First-principles data

| compound | symmetry | system | theory | remark | result | observed |
|---|---|---|---|---|---|---|
| ZrS2 | P21/c | (001) surface, 6.2 Å film | PBE | - | ionization energy 6.5 eV | ZrS2 (P-3m1): ionisation energy = 6.9 eV (single crystal, (001) face, photoemission threshold) |
| KCdSb | P4/nmm | (100) surface, 14.4 Å film | PBEsol | - | electron affinity 2.9 eV | - |
| IrGa3 | P42/mnm | Mn substituting for Ir, 25% Mn | PBEsol | - | lattice constant a 6.434 Å; lattice constant c 6.621 Å; mean distance from the doped site to its 8 nearest neighbours 2.402 Å; change in volume per atom -2.097 % | - |
| orthorhombic BaI2 | Pnma | (010) surface, 5.4 Å film | HSE06@PBE | - | electron affinity 2.2 eV | - |
| TiNb2Mo2N5 | P3m1 | neutral Ti antisite on the Mo site (Ti_Mo) (site 1 of 2), 40-atom simulation cell, with respect to the elemental phases | r2SCAN | doubtful: it includes the strain energy of another functional's geometry | formation energy -3.7 eV | - |
| HfTiMo2Si4 | Pmm2 | - | PBE | - | formation energy -0.3 eV/atom | - |
| Na3Sn | I4/mmm | (100) surface, 4.8 Å film | PBEsol | - | mean distance to the nearest neighbour 3.163 Å; distance between the film's outermost nuclei 3.780 Å; shortest distance between two atoms 3.116 Å | - |
| quaternary Heusler VFeCoAl | F-43m | neutral Co-on-Fe antisite, 32-atom cell, from the pure elements | PBEsol | - | formation energy 0.0 eV | - |
| ScInN2 | - | (11-20) film, about 7 Å thick, with Y for the outermost Sc | HSE06 | - | calculated band gap 2.1 eV | - |
| InHClF | Pmmm | - | PBEsol | - | energy of mixing from InHF2 and InHCl2 in the P4/mmm structure 0.967 meV/atom | - |
| TiMoSeTe3 | P3m1 | neutral vacancy on the Se sublattice (V_Se), supercell size: 24 atoms | rev-vdW-DF2 | - | mean outward shift of the defect site's first shell of neighbours 0.362 Å; largest shift of a host atom 0.899 Å | - |
| rutile VO2 | - | - | SevenNet-0 (machine-learned potential) | doubtful: it relaxed to a cell whose proportions differ from the given one's by over 8% | volume 10 Å³/atom | volume = 9.77 Å³/atom (diffraction) |
| Li2SnN2 | P-3m1 | (11-20) surface, 9.8 Å film | r2SCAN | - | ionization energy 4.5 eV | - |
| K2AgBi | Cmcm | - | PBE | - | volume 37 Å³/atom | K2AgBi (C2221): volume = 35.01 Å³/atom (diffraction) |
| TiGe2O6 (001) | C2 | 17.6 Å thin film | HSE06 | - | calculated band gap 5.7 eV | - |
| RuIrGe2 (010) | Pmn2_1 | 11.8 Å thin film | PBE | doubtful: it includes the strain energy of another functional's geometry | surface energy 2.1 J/m2 | - |
| PtNiSi | P3m1 | - | PBE | - | lattice constant a 3.895 Å; lattice constant c 6.280 Å; density 11.34 g/cm³; mean distance to the nearest neighbour 2.341 Å; shortest distance between two atoms 2.250 Å | - |
| In3AlGa2N6 | P31m | - | PBE | - | Vickers hardness (empirical estimate) 10.76 GPa; longitudinal speed of sound in a polycrystal 6.285 km/s; transverse speed of sound in a polycrystal 3.442 km/s; elastic Debye temperature 477.7 K | - |
| monoclinic GaAlO3 (100) | - | 11.8 Å thin film | PBE | - | surface energy 0.6 J/m2 | - |
| HfZr3N4 | Imm2 | neutral vacancy on the Zr sublattice (V_Zr) (site 1 of 2), supercell size: 32 atoms | r2SCAN | - | mean outward shift of the defect site's first shell of neighbours 0.097 Å; largest shift of a host atom 0.098 Å | - |
| Mg3Cd2ZnO6 | C2/m | - | revPBE | - | volume 11 Å³/atom | - |
| Na3LiAl4O8 | C2 | neutral vacancy on the Al sublattice (V_Al) (site 1 of 3), supercell size: 32 atoms | r2SCAN | - | mean outward shift of the defect site's first shell of neighbours 0.366 Å; largest shift of a host atom 0.470 Å | - |
| Y4HfZr3O14 | R-3m | - | HSE06@PBE | - | calculated band gap 4.7 eV | - |
| InSb | - | - | PW91 | - | calculated band gap 0.0 eV | band gap = 0.17 eV (ZnS type, 298 K) |